| Compound | Symmetry | System | Method | Result | measured |
|---|---|---|---|---|---|
| TaNb<sub>3</sub>AsBi<sub>3</sub> | Pmm2 | +1.2% uniaxial deformation along [010] | PBEsol | near-Fermi-level density of states (DOS, window half-width ≈ 0.2 eV) 0.289 states/eV per atom; strain energy per atom 0.923 meV/atom; uniaxial stress (tension positive) 1.069 GPa | - |
| Au2InZn3 | P-4m2 | on the lattice of Au2InAl3 | MS2 | near-Fermi-level density of states (DOS, window half-width ≈ 0.2 eV) 0.335 states/eV per atom | - |
| MoSi2-type Au<sub>2</sub>Al | I4/mmm | - | MS-PBEl | near-Fermi-level density of states (DOS, window half-width ≈ 0.2 eV) 0.236 states/eV per atom; mean Fermi velocity ⟨v<sub>F</sub>⟩ 11.64 10⁵ m/s | - |
| Cs | R-3m | - | PBEsol | near-Fermi-level density of states (DOS, window half-width ≈ 0.2 eV) 1.249 states/eV per atom; mean Fermi velocity ⟨v<sub>F</sub>⟩ 5.402 10⁵ m/s; free-carrier plasma energy averaged over all directions 3.056 eV; in-plane Drude plasma frequency 3.042 eV; Drude ħω_p (c-axis component) 3.083 eV; ρ × λ (directional average) 29.49 10⁻¹⁶ Ω m² | - |
| Fe<sub>2</sub>Sr<sub>3</sub>O<sub>5</sub> | Immm | at p = 2 GPa | LDA+U | near-Fermi-level density of states (DOS, window half-width ≈ 0.2 eV) 0.087 states/eV per atom; electron spin polarization in an energy window around E<sub>F</sub> 59.40 %; max. atomic spin moment m<sub>s</sub> 3.666 μ_B | Fe2Sr3O5 (Immm) at ambient pressure: ordered moment = 2.76 μB (for Fe, 1.4 K, neutron powder diffraction) |
| epsilon1-Cu<sub>3</sub>Ge | - | ε<sub>biax</sub> = +1.5% in the (001) plane | r2SCAN+SOC | near-Fermi-level density of states (DOS, window half-width ≈ 0.2 eV) 0.254 states/eV per atom; average of the two in-plane principal stresses (tension taken as positive) 2.619 GPa | - |
| Hg<sub>4</sub>AuZr | P6/mmm | - | HSE06 | near-Fermi-level density of states (DOS, window half-width ≈ 0.2 eV) 0.406 states/eV per atom | - |
| Hf<sub>2</sub>ZrSe<sub>4</sub>Te<sub>2</sub> | P3m1 | - | optB88-vdW | near-Fermi-level density of states (DOS, window half-width ≈ 0.2 eV) 0.198 states/eV per atom | - |
| FeCr<sub>3</sub>Mo<sub>2</sub> | R-3m | at p = 4 GPa | SCAN | near-Fermi-level density of states (DOS, window half-width ≈ 0.2 eV) 1.275 states/eV per atom | - |
| MnCuGdGe<sub>2</sub> | I-4m2 | (100) in-plane biaxial strain of -3.6%, no out-of-plane cell relaxation | PBEsol | near-Fermi-level density of states (DOS, window half-width ≈ 0.2 eV) 0.546 states/eV per atom; electron spin polarization in an energy window around E<sub>F</sub> -23.13 %; max. atomic spin moment m<sub>s</sub> 7.062 μ_B; strain energy per atom 37.84 meV/atom; average of the two in-plane principal stresses (tension taken as positive) -10.98 GPa | - |
| MnP-type NiGe | - | under uniaxial strain of +3% in the [010] direction, other dimensions fixed | LDA | near-Fermi-level density of states (DOS, window half-width ≈ 0.2 eV) 0.348 states/eV per atom | - |
| D022 Al<sub>3</sub>Ta | - | ε<sub>biax</sub> = -1% in the (001) plane | HSE06 | near-Fermi-level density of states (DOS, window half-width ≈ 0.2 eV) 0.108 states/eV per atom; strain energy per atom 3.535 meV/atom; average of the two in-plane principal stresses (tension taken as positive) -3.699 GPa | - |
| ordered La<sub>3</sub>As<sub>1.5</sub>P<sub>0.5</sub> | Cm | +0.5% uniaxial deformation along [100] | HISS | near-Fermi-level density of states (DOS, window half-width ≈ 0.2 eV) 0.420 states/eV per atom; strain energy per atom 0.152 meV/atom; uniaxial stress (tension positive) 0.289 GPa | - |
| Ga<sub>2</sub>AgNi<sub>2</sub> | P-3m1 | lattice fixed to that of Pt<sub>2</sub>AgGa<sub>2</sub> | LDA | near-Fermi-level density of states (DOS, window half-width ≈ 0.2 eV) 0.533 states/eV per atom | - |
| NiNb<sub>2</sub>Si<sub>2</sub> | P4/mbm | - | HSE06 | near-Fermi-level density of states (DOS, window half-width ≈ 0.2 eV) 0.423 states/eV per atom; shear modulus (VRH average) 109.3 GPa; isotropic Young's modulus in the Voigt–Reuss–Hill (VRH) scheme 278.8 GPa; elastic constant C<sub>11</sub> 308.5 GPa; elastic constant C<sub>12</sub> 124.8 GPa; elastic constant C<sub>13</sub> 177.0 GPa | - |
| AuMnF<sub>6</sub> | R-3 | - | r2SCAN | near-Fermi-level density of states (DOS, window half-width ≈ 0.2 eV) 0.460 states/eV per atom; electron spin polarization in an energy window around E<sub>F</sub> 100 %; max. atomic spin moment m<sub>s</sub> 2.690 μ_B | - |